DFT results

Task: estimate the DFT (LDA) result for zincblende SiGe (+1% biaxial strain in the (001) plane).
Answer: electron band mass 0.27 m_0

Task: estimate the DFT (LDA) result for BGaP2 (space group P-4m2).
Answer: polycrystalline shear modulus in the Voigt-Reuss-Hill approximation 87.22 GPa, E_VRH 211.8 GPa, elastic tensor component C11 245.2 GPa, elastic tensor component C12 37.85 GPa and elastic tensor component C13 77.51 GPa

Q: What does PET-MAD-S 1.6+D3(BJ) (machine-learned potential) give for B1 lithium chloride (at 2 GPa)?
A: The direction-averaged lattice contribution to the thermal conductivity at 300 K is 6.929 W/mK and the lattice thermal conductivity (κxx + κyy + κzz)/3 at 300 K with one isotope per element is 7.210 W/mK.

Q: What does MACE-MPA-0 (machine-learned potential) give for magnesium copper oxide (MgCuO2) (space group R3m, no. 160)?
A: The formation energy is -1.63 eV atom⁻¹.

Q: What does DFT-r2SCAN give for yttrium scandium aluminum nitride (YScAl2N4) (space group P4mm, no. 99)?
A: The hole effective mass (harmonic mean over directions) is 0.391 m_0.

Task: estimate the r2SCAN+rVV10 result for AlIn2AsSb2 (space group I-4m2, no. 119).
Answer: calculated band-gap energy 0.43 eV

Q: What does DFT-PBEsol give for zinc-blende CdS (space group F-43m)?
A: The polycrystalline shear modulus in the Voigt-Reuss-Hill approximation is 17.50 GPa, the E_VRH is 47.95 GPa, the elastic tensor component C11 is 74.33 GPa, the elastic tensor component C12 is 55.07 GPa and the elastic tensor component C44 is 26.08 GPa.
In the lab, CdS (P63mc) shows a shear modulus of 15 GPa and a Young's modulus of 42 GPa.

Task: estimate the DFT-PBEsol result for indium aluminum nitride (InAlN2) (space group R-3m, no. 166) (-1% biaxial strain in the (0001) plane).
Answer: bulk modulus B0 229 GPa

Q: What does DFT-PBEsol give for BaSi4 (space group I4/mmm)?
A: The calculated density is 3.975 g/cm^3, the mean nearest-neighbor separation is 2.654 angstrom, the lattice parameter a is 4.462 angstrom, the lattice constant c is 10.48 angstrom and the mean distance between the Si site and its first-shell neighbors is 2.537 angstrom.

Q: What does DFT-PBE give for cubic rhenium(VI) oxide?
A: The lowest q = 0 optical phonon frequency ν_opt (minus sign if imaginary) is 365.3 cm^-1.

Task: estimate the DFT (LDA) result for hafnium zirconium nickel silicide (HfZrNi4Si4) (space group Cmmm, no. 65).
Answer: formation energy -0.88 eV atom⁻¹

Task: estimate the rev-vdW-DF2 result for titanium germanide (TiGe3) (space group I4/mmm, no. 139).
Answer: electronic density of states near the Fermi level (within about 0.2 eV) 0.623 states/eV per atom and average Fermi velocity 4.679 10⁵ m/s

Q: What does DFT-PBEsol give for calcium lead nitride (Ca2PbN2) (space group I4/mmm, no. 139)?
A: The mean atomic volume is 17.0 Å³/atom.

Task: estimate the rev-vdW-DF2 result for Ge2STe (space group R3m, no. 160) (-0.5% biaxial strain in the (0001) plane).
Answer: electron band mass 0.34 m_0

Q: What does DFT-PBEsol give for Pt2Si (diplatinum silicide) (space group I4/mmm, no. 139) (+2.25% uniaxial strain along [100], other dimensions held)?
A: The room-temperature resistivity is 4.7 uOhm cm.
Experimentally, Pt2Si (I4/mmm) has a resistivity of 35.2 μΩ cm (film, 295 K, four-point probe).

Task: estimate the PBE0@PBE result for zinc-blende ZnSe (space group F-43m) (+2% biaxial strain in the (001) plane, other dimensions held).
Answer: calculated minimum direct band gap 2.882 eV
When unstrained ZnSe (F-43m) is measured, the band gap is 2.58 eV (298 K, direct).

Q: What does DFT-PBE give for cubic perovskite potassium metatantalate?
A: The mean atomic volume is 13.0 Å³/atom.
Measurements on it find a volume of 12.69 Å³/atom (298 K, diffraction).

Task: estimate the PET-OMAD-S (machine-learned potential) result for HfSiS (space group P4/nmm, no. 129).
Answer: mean atomic volume 16.2 Å³/atom
When it is measured, the volume is 16.52 Å³/atom (diffraction).

Task: estimate the DFT-r2SCAN result for hcp zinc metal (space group P6_3/mmc, no. 194).
Answer: mean atomic volume 14.4 Å³/atom
As measured, it has a volume of 15.21 Å³/atom (diffraction).

Task: estimate the Tersoff (force field) result for β-carborundum.
Answer: E − EWZ 0.00 meV/atom

Q: What does DFT-PBEsol give for the Cu-Ir compound CuIr (space group P4/mmm, no. 123)?
A: The Debye temperature ΘD from the average sound velocity is 318.8 K.

Task: estimate the DFT-PBEsol result for CaCN2 (calcium carbodiimide) (space group R-3m, no. 166) (at 6 GPa).
Answer: elastic tensor component C44 -6.07 GPa

Q: What does DFT-PBE give for Al2GaPAs2 (space group Cm, no. 8) (remark: doubtful)?
A: The electron band mass is 0.35 m_0.

Q: What does HSE06@PBE give for α-calcium difluoride?
A: The calculated minimum direct band gap is 9.791 eV.
As measured, it has a smallest direct gap of 12.1 eV (far-UV reflectance).